Calculated properties

formula & space group & system & functional & remark & result & measured \\
\hline
TaVPt$_2$ & P4/mmm & - & HISS & - & calculated bandgap energy 0.00 eV & - \\
CuAl$_3$P$_2$Se$_2$ & P$\bar{4}$m2 & +2% isotropic strain within the (001) plane & r2SCAN+D3(BJ)-ATM & doubtful & mean electronic dielectric constant ε$_∞$ 7.198; isotropically averaged refractive index n(λ → ∞) 2.683 & - \\
Rh$_3$AuAl$_4$ & P4/mmm & - & DFT (r2SCAN) & - & formation enthalpy -0.94 eV per atom & - \\
LaYO$_2$Se & I4mm & - & SevenNet-l3i5 (machine-learned potential) & - & volume per atom 19.5 A^3/atom & - \\
ScZr$_3$ & P$\bar{6}$m2 & using the YZr$_3$ cell parameters & r2SCAN+SOC & - & electronic density of states near the Fermi level (within about 0.2 eV) 1.078 states/eV per atom; mean Fermi speed 2.346 10⁵ m/s & - \\
Sc$_3$AlPb & Pm$\bar{3}$m & - & DFT-PBEsol & - & volume per atom 25.9 A^3/atom & - \\
ε1-Cu$_3$Ge & - & (001) plane strained biaxially by +1.5%, remaining dimensions unchanged & PET-OMat-S (machine-learned potential) & - & lowest zone-centre optic mode frequency (negative when imaginary) 94.61 cm-1 & - \\
Ti$_2$Pd$_3$ & C2/m & - & SevenNet-l3i5 (machine-learned potential) & - & volume per atom 15.5 A^3/atom & Ti2Pd3 (Cmcm): volume 15.33 Å³/atom (diffraction) \\
Zr2InC & R3m & - & r2SCAN+rVV10 & - & calculated bandgap energy 0.00 eV & - \\
Na$_3$EuBi$_2$S$_6$ & C2/m & - & hybrid DFT (HSE06) & doubtful & calculated bandgap energy 0.75 eV & - \\
Ti$_2$Nb$_3$N$_5$ & P$\bar{6}$m2 & - & mBEEF & doubtful & volume per atom 10.4 A^3/atom & - \\
Rb2SiP2 & Ibam & - & DFT-PBEsol & - & volume per atom 29.0 A^3/atom & - \\
BaPbZnO$_2$Br$_2$ & Cm & - & DFT-PBEsol & - & electron band mass 0.84 m0 & - \\
Hg4Zn2S3Se3 & P3m1 & -2.25% biaxial strain in the (0001) plane, other dimensions held & DFT (r2SCAN) & without LO-TO splitting & ω$_{max}$(Γ) 335 cm-1 & - \\
Y$_6$In$_2$GaP$_3$ & C2/m & - & PET-OMat-S (machine-learned potential) & - & bulk modulus K 59 GPa & - \\
Sc$_3$CoAl$_3$Si$_2$ & P$\bar{6}$2m & - & GAM & - & formation enthalpy -0.58 eV per atom & - \\